fcc Rh; DFT-PBE; aggregate shear modulus 153 GPa; orientation-averaged Young's modulus 383 GPa; Poisson's ratio (polycrystalline average) 0.254; elastic constant C11 412 GPa; elastic constant C12 182 GPa; elastic constant C13 182 GPa; vs observed: shear modulus = 153 GPa, Young's modulus = 379 GPa (fcc, 293 K), Poisson's ratio = 0.26 (fcc, 293 K), C11 = 413 GPa (single crystal), C12 = 194 GPa (fcc, 300 K)
tetragonal HoVO4 (No. 141); rVV10; aggregate shear modulus 51.4 GPa; orientation-averaged Young's modulus 137 GPa; Poisson's ratio (polycrystalline average) 0.335; elastic constant C11 255 GPa; elastic constant C12 50.0 GPa; elastic constant C13 85.7 GPa; vs observed: C11 = 246.4 GPa
filled skutterudite CeFe4P12; DFT-PBE; aggregate shear modulus 133 GPa; orientation-averaged Young's modulus 312 GPa; Poisson's ratio (polycrystalline average) 0.175; elastic constant C11 350 GPa; elastic constant C12 65.5 GPa; elastic constant C13 65.5 GPa
monoclinic BeAlSiO4(OH) (No. 14); optB86b-vdW; aggregate shear modulus 93.2 GPa; orientation-averaged Young's modulus 231 GPa; Poisson's ratio (polycrystalline average) 0.238; elastic constant C11 276 GPa; elastic constant C12 82.7 GPa; elastic constant C13 98.4 GPa
hematite (Fe2O3); rev-vdW-DF2; aggregate shear modulus 74.1 GPa; orientation-averaged Young's modulus 195 GPa; Poisson's ratio (polycrystalline average) 0.314; elastic constant C11 288 GPa; elastic constant C12 133 GPa; elastic constant C13 115 GPa; vs observed: shear modulus = 94 GPa (hematite), Young's modulus = 200 GPa (hematite, approximate), Poisson's ratio = 0.27 (hematite, approximate), C11 = 355.9 GPa (single crystal, 298 K, ultrasonic)
rhombohedral CoCO3 (No. 167); LAK; aggregate shear modulus 55.3 GPa; orientation-averaged Young's modulus 146 GPa; Poisson's ratio (polycrystalline average) 0.317; elastic constant C11 248 GPa; elastic constant C12 123 GPa; elastic constant C13 84.2 GPa
Cr2GeC MAX phase; vdW-DF2; aggregate shear modulus 66.4 GPa; orientation-averaged Young's modulus 172 GPa; Poisson's ratio (polycrystalline average) 0.294; elastic constant C11 217 GPa; elastic constant C12 106 GPa; elastic constant C13 88.9 GPa; vs observed: shear modulus = 80 GPa (211 MAX phase), Young's modulus = 200 GPa (polycrystal), Poisson's ratio = 0.29 (ultrasound)
cubic BaZrO3; DFT (r2SCAN); aggregate shear modulus 100 GPa; elastic constant C11 318 GPa; elastic constant C12 85.5 GPa; elastic constant C13 85.5 GPa; elastic constant C33 318 GPa; vs observed: shear modulus = 97.2 GPa (polycrystal, 96% dense, 298 K)
BaMgF4 (Cmc21); r2SCAN+D4; aggregate shear modulus 34.6 GPa; orientation-averaged Young's modulus 87.4 GPa; Poisson's ratio (polycrystalline average) 0.262; elastic constant C11 144 GPa; elastic constant C12 34.8 GPa; elastic constant C13 67.2 GPa; vs observed: shear modulus = 33.18 GPa (orthorhombic, 293 K, Hill average of single-crystal constants, ultrasonic pulse), Poisson's ratio = 0.269 (orthorhombic, 293 K, Hill average of measured single-crystal constants, ultrasonic pulse)
YNi2B2C (I4/mmm); r2SCAN+D4; aggregate shear modulus 83.5 GPa; orientation-averaged Young's modulus 220 GPa; Poisson's ratio (polycrystalline average) 0.316; elastic constant C11 307 GPa; elastic constant C12 150 GPa; elastic constant C13 147 GPa; vs observed: C11 = 279.4 GPa (77 K, ultrasonic phase method), C12 = 143.9 GPa (77 K, ultrasonic phase method), C13 = 125 GPa (300 K, ultrasound)
CsCl-type CsI (No. 221); DFT (LDA); aggregate shear modulus 10.1 GPa; orientation-averaged Young's modulus 25.3 GPa; Poisson's ratio (polycrystalline average) 0.252; elastic constant C11 29.7 GPa; elastic constant C12 10.6 GPa; elastic constant C13 10.6 GPa; vs observed: shear modulus = 7.3 GPa (CsCl type), Young's modulus = 18 GPa, Poisson's ratio = 0.255 (298 K, adiabatic, Hill average of single-crystal elastic constants, ultrasonic), C11 = 24.46 GPa (CsCl type, single crystal, 298 K, adiabatic), C12 = 6.7 GPa (CsCl type, single crystal, 298 K)
PdH (Fm-3m); DFT (LDA); aggregate shear modulus 47.8 GPa; orientation-averaged Young's modulus 134 GPa; Poisson's ratio (polycrystalline average) 0.399; elastic constant C11 260 GPa; elastic constant C12 200 GPa; elastic constant C13 200 GPa
pyrite-type NiS2; vdW-DF3-opt2; aggregate shear modulus 48.7 GPa; orientation-averaged Young's modulus 127 GPa; Poisson's ratio (polycrystalline average) 0.302; elastic constant C11 159 GPa; elastic constant C12 80.7 GPa; elastic constant C13 80.7 GPa
cubic CaB6 (No. 221); HSE06+D3; aggregate shear modulus 94.8 GPa; orientation-averaged Young's modulus 238 GPa; Poisson's ratio (polycrystalline average) 0.255; elastic constant C11 480 GPa; elastic constant C12 3.2 GPa; elastic constant C13 3.2 GPa; vs observed: Young's modulus = 452 GPa (CaB6 type)
hexagonal NaAl11O17 (No. 194); vdW-DF3-opt2; aggregate shear modulus 69.3 GPa; orientation-averaged Young's modulus 181 GPa; Poisson's ratio (polycrystalline average) 0.306; elastic constant C11 325 GPa; elastic constant C12 126 GPa; elastic constant C13 66.2 GPa; vs observed: Young's modulus = 210 GPa (β-Al2O3), Poisson's ratio = 0.25 (beta alumina, ceramic, nominal composition), C11 = 338 GPa (beta alumina, single crystal, inelastic neutron scattering), C12 = 143 GPa (beta alumina, single crystal, inelastic neutron scattering)
cubic TmZn (No. 221); BLYP; aggregate shear modulus 28.7 GPa; orientation-averaged Young's modulus 74.1 GPa; Poisson's ratio (polycrystalline average) 0.292; elastic constant C11 86.0 GPa; elastic constant C12 46.2 GPa; elastic constant C13 46.2 GPa; vs observed: shear modulus = 38.1 GPa (single crystal, 300 K, Hill average of measured single-crystal elastic constants), Young's modulus = 97 GPa (single crystal, 300 K, Hill average of measured single-crystal elastic constants), Poisson's ratio = 0.27 (single crystal, 300 K, Hill average of measured single-crystal elastic constants), C11 = 103.03 GPa (300 K), C12 = 55.23 GPa (300 K)